SnO (tin monoxide) (P213) was studied in r²SCAN+rVV10, where its net magnetization equals 0.0 Bohr magnetons per atom. Within r²SCAN, B2NbSZr (P3m1) is found to have an atomic volume of 12 Å³ per atom. Within r²SCAN+rVV10, BeSiN2 (beryllium silicon nitride) (P-42c) is found to have an atomic volume of 8 Å³ per atom. In experiments on BeSiN2 (Pna21), the volume is 8.36 Å³/atom (diffraction). Within DD-r²SCANH with spin-orbit coupling, O6Sn2Zr (C2/m) is found to have a DD-r²SCANH direct–fundamental gap difference E_g,dir − E_g of 0.10 eV. Within Boltzmann equation in PET-MAD, on a structure that the potential relaxed and DFT didn't, O6TeTl2 (P321) (temperature: 300, grain: 50) is found to have a κ_C/(κ_P + κ_C) at 300 K (phonon BTE, ML potential) of 13.05 %, a τ_4ph⁻¹/τ_tot⁻¹ for heat-carrying phonons at T = 300 K (machine-learned potential, Boltzmann equation) of 5.0 %, a phonon mean free path at 50% cumulative lattice thermal conductivity at 300 K (BTE, machine-learning potential) of 31.9 nm, an a-axis lattice thermal conductivity at 300 K (BTE, machine-learned potential) of 2.46 W/m-K, a phononic thermal conductivity κ_ph parallel to the crystallographic b axis at 300 K from the BTE with a machine learning potential (MLP) of 2.46 W/m-K and a lattice thermal conductivity κ_L in the c direction at 300 K from the phonon BTE with a machine learning interatomic potential of 2.87 W/m-K. Nd2SnS4 (I-42d) (wavelength: 193) was studied in HSE, where its HSE06 refractive index at 193 nm equals 1.80 and its birefringence at 193 nm from the HSE06 band structure equals 0.089. Within r²SCAN, SiP (silicon phosphide) (I4/m) is found to have an atomic volume of 21 Å³ per atom. Experiment gives SiP (Cmc21) a volume of 20.64 Å³/atom (293 K, diffraction). Within HSE, O6TaTiV (P-421m) is found to have a calculated energy band gap of 2.4 eV.